[GGA-PBEsol] TiAlO3 (space group Pnma), +3% uniaxial strain along [010]: density of electronic states g(E) within roughly 0.4 eV on either side of the Fermi level = 0.422 states/eV per atom, spin polarization ratio near the Fermi energy = 97.26 %, highest spin magnetic moment among all atomic sites = 0.901 μ_B, E_strained − E_unstrained = 3.513 meV per atom, uniaxial stress (tension positive) = 4.346 GPa
[MACE-MPA-0 (machine-learned potential)] Na2 Nb1 O6 Ta1 (space group R3, rhombohedral): lowest zone-center optical phonon frequency (negative if imaginary) = 89.28 cm^-1
[r²SCAN] Co2 Pt3 (space group C2/m, monoclinic): net spin moment = 1.02 μB/atom
[PET-OMAD-S (machine-learned potential)] Al1 N4 Sc3 (space group P2/m, monoclinic): V/N = 10.5 Å³ per atom
[r²SCAN] Al1 O4 W1 (space group C2/m, monoclinic), +2.4% (001) biaxial strain (remark: doubtful): reciprocal of the direction-averaged inverse hole effective mass = 7.665 m_e
[HSE] Ba4 I2 S1 Te1 (space group P-1, triclinic): calculated band-gap energy = 0.00 eV
[GGA-PBEsol] TiTaIrCo5 (space group Pmm2) (remark: without LO-TO splitting): highest Γ-point phonon frequency = 285 cm^-1
[r²SCAN] L12 Pd3Sn (space group Pm-3m), -3% biaxial strain in the (001) plane: V/N = 15.6 Å³ per atom [experiment: unstrained Pd3Sn (Pm-3m): volume 15.61 Å³/atom (diffraction)]